Cd2MgSe3 (#36) (+2% (001) biaxial strain) was studied in WC, where its minimum optical phonon frequency ω_min at the Γ point (imaginary modes negative) equals 36.08 cm-1.

SrBa2As2 (#164) (-0.75% (0001) biaxial strain) was studied in PBEsol, where its V/N equals 35 Å^3/atom.

Y2PSb (#123) was studied in LDA, where its ΔEf equals -1.4 eV atom⁻¹.

Within GW (G0W0 from r2SCAN), Mg2HgBeSe4 (#160) is found to have a calculated bandgap of 1.9 eV.

Nb2ZnC (P63/mmc) was studied in PET-OMat-S (machine-learned potential), where its minimum optical phonon frequency ω_min at the Γ point (imaginary modes negative) equals 58.72 cm-1.

Cd2PbSeTe2 (#8) (+1.5% strain applied along the [010] axis) was studied in PBEsol, where its calculated minimum vertical band gap equals 1.405 eV.

Cu2SnSb (P-6m2) was studied in r2SCAN, where its lattice parameter a equals 4.169 Å, its unit cell dimension c equals 5.048 Å, its crystallographic density Dx equals 8.033 g/cc, its mean nearest-neighbour distance equals 2.618 Å and its mean bond length at the Cu site for 8-fold coordination equals 2.669 Å.

Hg2Cd3STe4 (#160) was studied in r2SCANh+SOC, where its V/N equals 33 Å^3/atom.

Within PET-OMat-S (machine-learned potential), Rh2In3 (P-3m1) (at 4 GPa) is found to have a minimum optical phonon frequency ω_min at the Γ point (imaginary modes negative) of 106.0 cm-1.

Within r2SCAN+D3(BJ), AgAlGeS4 (I-4) is found to have a mean electronic dielectric constant ε∞ of 5.626, an orientationally averaged refractive index in the long-wavelength limit of 2.372 and a birefringence Δn (ne − no) of -0.051.

Au2Sr (#227) was studied in PBEsol, where its N(E) within ~0.2 eV of EF equals 0.661 states/eV per atom.

Ga2Cs2BrCl5 (#1) was studied in LDA (remark: doubtful: it includes the strain energy of another functional's geometry), where its formation energy referenced to the P-1 phases of CsGaCl3 and CsGaBr3 equals 2.191 meV per atom.

rhombohedral Bi (#166) was studied in HSE06, where its V/N equals 36 Å^3/atom. In the lab, it shows a volume of 35.07 Å³/atom (78 K, diffraction).

Within CHGNet 0.3.0 (machine-learned potential), B2 RhAl (Pm-3m) (-2% biaxial strain in the (110) plane) (remark: without LO-TO splitting) is found to have a highest-frequency Γ mode without LO–TO splitting of 212 cm-1.

Within PET-OMAD-S+D3(BJ) (machine-learned potential), YHBr2 (#194) is found to have a minimum optical phonon frequency ω_min at the Γ point (imaginary modes negative) of 22.12 cm-1.

TlInCl3 (R3) (+1.5% biaxial strain in the (0001) plane, other dimensions held) was studied in PBEsol, where its static relative permittivity equals 15.

27R-SiC (R3m) (+2% uniaxial strain along [0001], other dimensions held) was studied in EV93, where its calculated bandgap equals 2.1 eV. In experiments on unstrained SiC (phase not stated), the band gap is 3.05 eV (one of several polytypes).

CdMg3S3Se (#8) was studied in PBEsol, where its V/N equals 24 Å^3/atom.

rutile-type RuO2 (+1% strain applied along the [100] axis) was studied in PBEsol, where its resistivity ρ at 300 K equals 40 micro-ohm cm. Measurements on unstrained RuO2 (P42/mnm) find a resistivity of 40 μΩ cm (298 K).

Within GFN1-xTB (tight binding), B7P2As3Sb2 (#160) (+3.6% (11-20) biaxial strain) is found to have a strain energy per atom of 36.46 meV per atom and a mean in-plane normal stress in the tension-positive convention of 11.10 GPa.

Hg4Se3Te (Pmm2) (on the lattice of Cd4Se3Te) was studied in PBEsol, where its calculated bandgap equals 0.0 eV.

Ge5C (#4) (+4.5% strain applied along the [010] axis) was studied in PBEsol (remark: without LO-TO splitting), where its highest-frequency Γ mode without LO–TO splitting equals 522 cm-1.

Within PBEsol, Ti3InZn2 (P4/mmm) is found to have an elastic stiffness constant C33 of 163.8 GPa, an elastic stiffness constant C44 of 95.31 GPa, a free-carrier plasma energy averaged over all directions of 3.869 eV, a bare in-plane plasma frequency ωp,ab of 4.212 eV, an ωp ∥ c of 3.071 eV and a mean ρ0 × λ over crystal directions of 10.80 10⁻¹⁶ Ω m².

Within PBEsol, Ir (#166) is found to have a V/N of 14 Å^3/atom. In experiments on Ir (Fm-3m), the volume is 14.15 Å³/atom (diffraction).